Simulation summary

Formula, Symmetry, System, lab value, Method, Result
R-niobium(V) oxide, -, +0.75% equibiaxial strain in (100), unstrained Nb2O5 (phase not stated): density 4.47 g/cm³ (theoretical (fully dense)), HSE06 hybrid DFT, lattice parameter along the a axis 12.74 Å; b 3.846 Å; unit-cell edge length c 4.008 Å; theoretical density 4.494 g/cm³; mean NN distance 1.842 Å; shortest O–neighbor distance in the first coordination shell 1.751 Å
titanium indium nitride (Ti6In2N), P-3m1, pressurized to 4.5 GPa, -, r2SCAN meta-GGA, lattice parameter along the a axis 5.860 Å; unit-cell edge length c 4.751 Å; theoretical density 6.239 g/cm³; mean NN distance 2.257 Å; shortest Ti–neighbor distance in the first coordination shell 2.068 Å; longest Ti–X distance (X = first-shell neighbor) 2.068 Å
Ga2In3As3Sb2, I-4m2, -, -, r2SCAN meta-GGA, lattice parameter along the a axis 4.324 Å; unit-cell edge length c 30.67 Å; theoretical density 5.514 g/cm³; mean NN distance 2.615 Å; shortest Ga–neighbor distance in the first coordination shell 2.542 Å; longest Ga–X distance (X = first-shell neighbor) 2.642 Å
lanthanum lutetium copper oxide (LaLuCu2O5), Cm, -, -, r2SCAN meta-GGA, lattice parameter along the a axis 12.70 Å; b 3.950 Å; unit-cell edge length c 4.992 Å; theoretical density 7.457 g/cm³; mean NN distance 1.995 Å; conventional unit cell angle β 112.1 deg
In2PtGeO6, R3, +2.4% [0001] uniaxial strain, -, r2SCAN meta-GGA, lattice parameter along the a axis 5.340 Å; unit-cell edge length c 14.56 Å; theoretical density 8.222 g/cm³; mean NN distance 2.004 Å; shortest Ge–neighbor distance in the first coordination shell 1.907 Å; longest Ge–X distance (X = first-shell neighbor) 1.985 Å
Sr4Zn3Ga, Pmm2, -, -, r2SCAN meta-GGA, lattice parameter along the a axis 4.574 Å; b 4.901 Å; unit-cell edge length c 11.12 Å; theoretical density 4.105 g/cm³; mean NN distance 2.902 Å
CS2 (carbon disulfide), P42/mnm, pressurized to 1 GPa, CS2 (phase not stated) at ambient pressure: density 1.5539 g/cm³ (157.5 K), r2SCAN+rVV10, lattice parameter along the a axis 4.997 Å; unit-cell edge length c 5.657 Å; theoretical density 1.790 g/cm³; mean NN distance 1.550 Å; shortest C–neighbor distance in the first coordination shell 1.550 Å; longest C–X distance (X = first-shell neighbor) 1.550 Å
NiSe2 (nickel diselenide), Pa-3, -, "a = 5.96 Å (pyrite), density 6.72 g/cm³ (pyrite, powder, 298 K, pycnometry)", r2SCAN+rVV10, lattice parameter along the a axis 5.887 Å; theoretical density 7.054 g/cm³; mean NN distance 2.446 Å; min. NN distance for Ni 2.446 Å
C22H8NiO6S12, P21/c, at 1.5 GPa, "C22H8NiO6S12 (P21/c): a = 8.634, b = 21.586, c = 7.596 Å (X-ray diffraction, on the paper's own axes)", r2SCAN+D3(BJ), lattice parameter along the a axis 8.434 Å; b 21.27 Å; unit-cell edge length c 7.120 Å; theoretical density 2.123 g/cm³; mean NN distance 1.341 Å; shortest C–neighbor distance in the first coordination shell 1.079 Å
FeMn3Ni3 intermetallic, R3m, -1.6% [0001] uniaxial strain, -, r2SCAN meta-GGA, lattice parameter along the a axis 2.450 Å; unit-cell edge length c 41.41 Å; theoretical density 9.180 g/cm³; mean NN distance 2.391 Å; shortest Fe–neighbor distance in the first coordination shell 2.336 Å; longest Fe–X distance (X = first-shell neighbor) 2.467 Å
C6H18Cr2N12, R-3, -, -, r2SCAN+rVV10, lattice parameter along the a axis 11.06 Å; unit-cell edge length c 10.77 Å; theoretical density 1.583 g/cm³; mean NN distance 1.121 Å; shortest C–neighbor distance in the first coordination shell 1.163 Å; longest C–X distance (X = first-shell neighbor) 1.163 Å
PuNTe, P4/nmm, +2% equibiaxial strain in (001), -, DFT (PBEsol), lattice parameter along the a axis 3.934 Å; unit-cell edge length c 7.206 Å; theoretical density 11.48 g/cm³; mean NN distance 2.562 Å; shortest N–neighbor distance in the first coordination shell 2.240 Å; longest N–X distance (X = first-shell neighbor) 2.240 Å